| Formula | Space group | System | Method | Remark | Result | measured |
|---|---|---|---|---|---|---|
| Ga1 Mn2 Mo1 | Fm-3m | - | MACE-MPA-0 (machine-learned potential) | - | volume per atom 13.2 Å3/atom | - |
| Pt1 Se8 Sn2 Ti1 | P3m1 | Ta on the Sn site (site 1 of 2), 1 out of 6 | rVV10 | doubtful | substitutional energy -1.28 eV | - |
| full-Heusler TiRu2Si(1 1 0) surface | - | 6.3-Å-thick slab | HSE | - | calculated band-gap energy 0.00 eV | bulk TiRu2Si (Fm-3m): band gap = 0.24 eV (polycrystal) |
| Ni1 Ru1 Sc2(1 1 0) surface | P4/mmm | 13.5-Å-thick slab | r²SCAN | - | vacuum work function 3.95 eV | - |
| platinum disulfide | Pbca | 2D sheet, 2 layers thick | r2SCAN+rVV10 | - | E_vac − E_VBM 5.63 eV | - |
| ordered W0.5Mo0.5S1.5Se0.5 | Pmn21 | 2D sheet, 3 layers thick | vdW-DF3-opt1 | doubtful | E_vac − E_VBM 5.87 eV | - |
| U3RuRh2Sn3 | P-6 | - | r²SCAN | - | E_form -0.58 eV per atom | - |
| Ga2 Pd1 Sr1 | R-3m | - | PET-MAD-S 1.6 (machine-learned potential) | - | E_form -0.65 eV per atom | - |
| Br1 Cu1 I2(0 0 1) surface | P21/m | 10.3-Å-thick slab | r²SCAN | - | nearest-neighbor distance averaged over all atoms 2.494 Å; height difference between the highest and lowest nuclei in the film 9.058 Å; shortest interatomic contact 2.398 Å | - |
| HfTi4W | Cmmm | - | r²SCAN | - | mean interatomic distance between hafnium and its 12 nearest neighbouring atoms 3.017 Å | - |
| O4 Sc2 Zn1 | R3m | S on the O site (site 2 of 4), 1 out of 16 | SevenNet-l3i5 (machine-learned potential) | - | substitutional energy 3.55 eV | - |
| antiperovskite Y3AlC | - | Ga on the Al site, 1 out of 8 | r²SCAN | - | substitutional energy -0.34 eV | - |
| sulphotsumoite (Bi3Te2S) | - | Al on the Bi site (next to 3 S), 1 out of 18 | r²SCAN | doubtful: it includes the strain energy of another functional's geometry | substitutional energy -0.96 eV | - |
| N7 Nb3 Ta2 V2 | P3m1 | P on the N site (site 1 of 7), 14.3% P doping | HSE | - | calculated E_gap (HOMO-LUMO) 0.000 eV | - |
| ordered Ga0.2Al0.8P0.4As0.6(11-20) surface | R3m | 4.0-Å-thick slab | PET-OMAD-S (machine-learned potential) | - | surface energy 0.71 J/m^2 | - |
| Cs2AlH5 | P4/mmm | - | HSE | - | volume per atom 19.8 Å3/atom | - |
| BaSrBi | P4/nmm | - | LDA | - | volume per atom 38.8 Å3/atom | - |
| CoSb2-type rhodium diphosphide | - | Fe on the Rh site, 1 out of 12 | HSE | - | calculated largest gap near EF 0.828 eV; calculated E_gap (HOMO-LUMO) 0.000 eV | undoped RhP2 (P21/c): optical gap = 1.0 eV (powder, 298 K, approximate, diffuse reflectance) |
| Ga1 La2 Pt1(1 0 0) surface | P21/m | 11.4-Å-thick slab | HSE | - | vacuum work function 3.09 eV | - |
| Al1 Nb1 Rh2 | - | (110) slab, thickness ~8 Å, Cd replacing the outermost Al atoms | GGA-PBEsol | - | nearest-neighbor distance averaged over all atoms 2.607 Å; thickness between the outermost atoms 7.245 Å; nearest-neighbor distance between a substituted site and the rest of the film 2.761 Å | - |
| YCu2Si2 | - | (100) film, about 8 Å thick, with Ni for the outermost Cu | r²SCAN | - | vacuum work function 4.25 eV | - |
| B2 N1 P1(1 0 0) surface | P-4m2 | 13.0-Å-thick slab | GGA-PBEsol | - | E_vac − E_VBM 4.89 eV | - |
| Nb2 O8 Ru1 W1(0 1 0) surface | Cmmm | 10.3-Å-thick slab | LDA | - | vacuum work function 4.36 eV | - |
| In1 Rh8(1 0 0) surface | I4/mmm | 8.1-Å-thick slab | WC | - | calculated band-gap energy 0.00 eV | - |